{"formula": "tetragonal BaO₂", "sg": "I4/mmm", "xc": "DFT-LDA", "calculated band-gap energy [eV]": 1.96}
{"formula": "HfSnMoS₆", "case": "freestanding sheet", "xc": "r2SCAN meta-GGA", "calculated band-gap energy [eV]": 0.28}
{"formula": "Sn₃C", "sg": "P3m1", "xc": "vdW-DF", "calculated band-gap energy [eV]": 0.00}
{"formula": "CdZnSSe", "sg": "P3m1", "case": "-1% biaxial strain in the (0001) plane", "xc": "GLLB-SC", "calculated band-gap energy [eV]": 2.12, "observed": "Cd0.5Zn0.5S0.5Se0.5 (wurtzite, P63mc): band gap = 2.43 eV (film, 300 K, optical transmission)"}
{"formula": "ZnGe₂HfO₅", "sg": "P3m1", "xc": "HSE06@PBE", "calculated band-gap energy [eV]": 2.05}
{"formula": "ZrSiO₄", "sg": "Cmmm", "xc": "HSE06 hybrid DFT", "calculated band-gap energy [eV]": 3.08, "observed": "ZrSiO4 (phase not stated): band gap = 6.5 eV"}
{"formula": "TiFePdSi₂", "sg": "I4̄m2", "xc": "DFT (PBEsol)", "calculated band-gap energy [eV]": 0.00}
{"formula": "Al2Sn", "sg": "I4/mmm", "xc": "DFT (PBE)", "calculated band-gap energy [eV]": 0.00}